First-principles data

Crystal, Space group, Case, Functional, Calculated band gap [eV], experimental value
tetragonal Rb₂TiCl₄Br₂, #139, -, HISS, 3.7, -
monoclinic PdSiSe₃, #12, -, DFT-LDA, 0.8, -
(100)-oriented tetragonal barium yttrium tantalate surface, -, slab thickness = 8.9 Å, DFT (PBEsol), 3.4, "bulk Ba2YTaO6 (Fm-3m): band gap = 4.6 eV (powder, diffuse reflectance)"
rhombohedral La₈Co₃Pd, #166, -, r2SCAN meta-GGA, 0.0, -
Ta2VO6, C2/m, -, DFT-LDA, 0.2, -
(010)-oriented orthorhombic Hf₂Zr₂NbN₅ surface, #44, slab thickness = 6.8 Å, DFT (PBEsol), 0.0, -
(100)-oriented orthorhombic RbBaBr₃ surface, #59, slab thickness = 9.8 Å, HSE12s, 5.0, -
(110)-oriented tetragonal CoAgCu₄ surface, #99, slab thickness = 3.7 Å, HSE06 hybrid DFT, 0.0, -
(100)-oriented monoclinic Sr₂Pt₂Al₃ surface, #12, slab thickness = 4.9 Å, HSE06 hybrid DFT, 0.0, -
(100)-oriented orthorhombic SrCaMgAsSb surface, #36, slab thickness = 6.7 Å, HSE06 hybrid DFT, 0.7, -
ScPd7As2, I4/mmm, "(100) surface, 6.0 Å film", HISS, 0.0, -
tetragonal strontium titanate, #140, -, MVS, 2.3, "band gap = 3.26 eV (perovskite, single crystal, 3 K, optical absorption)"
tetragonal La₂NBi, #129, -, r2SCAN meta-GGA, 0.0, -
tetragonal W₂Cr, #139, -, HSEsol, 0.0, -
MgPd3P, -, "(010) film, about 8 Å thick (on the ordered crystal's own axes), with Zn for the outermost Mg", r2SCAN meta-GGA, 0.0, -
(11-20)-oriented rhombohedral SrPbSe₂ surface, #166, slab thickness = 6.5 Å, HSE06 hybrid DFT, 1.0, -
orthorhombic Nb₂MoGe₆, #21, -, DFT-LDA, 0.0, -
(100)-oriented tetragonal CaRuCuSi₂ surface, #119, slab thickness = 8.0 Å, r²SCAN+SOC, 0.0, -
BaMg6Ag4, P-6m2, -, r2SCAN meta-GGA, 0.0, -
IrZn₈, -, "(100) thin film, roughly 8 Å in thickness, a {110} face of the cubic parent, outermost zinc substituted with silver", HISS+SOC, 0.0, -
VCu₂, -, "(101) thin film, ~10 Å slab cut parallel to the {331} planes of the cubic parent structure", optPBE-vdW, 0.0, -
(100)-oriented tetragonal WTi₃C₄ surface, #139, slab thickness = 6.4 Å, HSE06 hybrid DFT, 0.0, -
monoclinic lutetium tungstate, #15, -, B1WC, 5.0, -
In2GaAlSe6, C2/c, "(110) surface, 8.7 Å film", HSEsol, 2.2, -
(11-20)-oriented trigonal CoNi₃Cu₂ surface, #156, slab thickness = 6.2 Å, HISS, 0.0, -
(100)-oriented tetragonal NbRuNiAl surface, #119, slab thickness = 8.0 Å, r²SCAN+rVV10, 0.0, -
monoclinic Zr₂Ni₄GaSb, #12, -, r²SCAN+rVV10, 0.0, -
LaYSc8Ni10, I4/mmm, -, SOGGA, 0.0, -
LiVSe2, R3m, -, PBEsol+DMFT, 0.4, -
(100)-oriented orthorhombic Ta₂SnSe₄ surface, #44, slab thickness = 8.5 Å, r2SCAN meta-GGA, 0.0, -
monoclinic Ti₂HfMoC₄, #12, -, HSE06 hybrid DFT, 0.0, -
(100)-oriented tetragonal ZrAuGe₂ surface, #129, slab thickness = 13.6 Å, HSE06 hybrid DFT, 0.0, -